PET-OMat-S+D3(BJ) (machine-learned potential) predicts that ZrBr4 [P2/c] (+3% (001) biaxial strain) has an average volume per atom of 33.9 A^3/atom. DFT-PBE gives K2AuAs [Cmcm] (-2% biaxial strain in the (001) plane) an electron effective mass m* of 0.30 m_e. DFT-PBE predicts that HgMnSe2 [R3m] (remark: doubtful) has a unit-cell parameter c of 20.88 Å. DFT (LDA) predicts that Ni2PAsSe6 [Cm] (-3.6% biaxial strain in the (001) plane) has an average volume per atom of 19.0 A^3/atom. AM05 predicts that Ba2MgBr6 [P-3m1] has an electron effective mass m* of 0.43 m_e. PW91 gives CoScLiH5 [P4/nmm] (+3% (001) biaxial strain) (remark: doubtful: the gap is so narrow that the bands may be crossed or inverted) a theoretical Eg (direct) of 0.135 eV. DFT-PBEsol gives SnAgLi2 [F-43m] (remark: without LO-TO splitting) a highest optical phonon frequency at Γ of 346 cm^-1. DFT-PBEsol gives 4H-SiC [P63mc] (at 10 GPa) (remark: doubtful: the pseudopotential, basis or grid may have caused an error) a lowest zone-center optical phonon frequency (negative if imaginary) of 184.7 cm^-1. DFT-PBEsol predicts that In2Y3Al3N8 [Cm] has an electron effective mass m* of 0.24 m_e. DFT (LDA) predicts that InGaPAs [R3m] (-2.4% biaxial strain in the (0001) plane) has a (0001) out-of-plane strain of 1.361 %. PBE+D3(BJ) gives ZrHf2S6 [C2/m] (+1% (001) biaxial strain) a longest Hf bond length in the first coordination shell of 2.545 Å and a (001) out-of-plane strain of -0.398 %. MACE-MPA-0 (machine-learned potential) predicts that Cd4HgS3Se2 [R3m] has an elastic stiffness coefficient c44 of 11.35 GPa, a Hill-averaged Poisson ratio of 0.368, a polycrystalline longitudinal sound velocity of 3.411 km s⁻¹, a polycrystalline shear wave velocity of 1.558 km s⁻¹ and a Debye temperature from elastic constants of 172.1 K. DFT-r2SCAN gives Si3C2Ge [Cm] an electronic density of states near the Fermi level (within about 0.4 eV) of 0.138 states/eV per atom. optB88-vdW gives Ir2LaSi2 [P4/nmm] (+2% [001] uniaxial strain) (remark: doubtful) an electronic density of states near the Fermi level (within about 0.2 eV) of 0.610 states/eV per atom. PET-OMat-S (machine-learned potential) gives TiWSi2 [Pmc21] (+1.5% [010] uniaxial strain) an average volume per atom of 14.6 A^3/atom. GFN1-xTB (tight binding) predicts that MoNbS3Se [P3m1] has an average volume per atom of 17.4 A^3/atom. DFT-PBEsol predicts that stannite Cu2ZnGeSe4 [I-42m] has an average volume per atom of 21.5 A^3/atom. When Cu2ZnGeSe4 (I-42m) is measured, the volume is 21.73 Å³/atom (diffraction). WC predicts that MnFePt6 [P4/mmm] has a net spin moment of 1.07 μB per atom. PET-OMAD-S (machine-learned potential) gives Ti4ZrN5 [Immm] (-1% (001) biaxial strain) an average volume per atom of 9.7 A^3/atom. DFT-PBEsol gives Fe2Si3 [P-4c2] (+2.25% (001) biaxial strain) an avg. in-plane stress (+ = tension) of 8.765 GPa. SCAN predicts that Si5C3 [Cm] (+0.75% shear deformation between [001] and [010]) has a theoretical band-gap energy of 0.00 eV. PET-MAD-S 1.6 (machine-learned potential) predicts that CaC2-III has an energy difference ΔE with respect to the R-3m phase of -46.40 meV atom⁻¹. DFT-PBEsol gives GaAl7N8 [Cm] an average volume per atom of 10.6 A^3/atom. MACE-MPA-0 (machine-learned potential) gives ZnCdO2 [Cm] (-4.5% (001) biaxial strain) an average volume per atom of 14.0 A^3/atom. DFT-PBE gives hexagonal close-packed Li (+2% [11-20] uniaxial strain, lateral dimensions fixed) (remark: doubtful) a lowest zone-center optical phonon frequency (negative if imaginary) of 113.6 cm^-1. PBE+D3(BJ) gives Mo3WS4Se4 [Cm] (+4.5% [001] uniaxial strain, lateral dimensions fixed) an electron effective mass m* of 0.71 m_e. DFT-HSE06 predicts that InAl5N6 [P31m] (-3% (0001) biaxial strain) has a theoretical band-gap energy of 4.30 eV. DFT-PBE gives Sn6S5Se [C2/m] a theoretical band-gap energy of 0.00 eV. DFT-PBE predicts that CuRh [Pmma] (-2.4% [010] uniaxial strain) has an a of 4.365 Å, a cell length b of 2.621 Å, a unit-cell parameter c of 4.616 Å, a volumetric mass density of 10.47 g/cm3, an average nearest-neighbor distance of 2.601 Å and a shortest Cu–neighbor distance in the first coordination shell of 2.592 Å. DFT-r2SCAN gives dyscrasite (Ag3Sb) [Pmm2] an electronic density of states near the Fermi level (within about 0.2 eV) of 0.284 states/eV per atom and an average band velocity magnitude at EF of 8.806 10⁵ m/s. PET-OMat-S (machine-learned potential) predicts that Co2FeCrP2 [P-62m] has an average volume per atom of 11.1 A^3/atom. MS2 gives SrBeTiPb2 [P4/nmm] (remark: doubtful) a net spin moment of 0.38 μB per atom.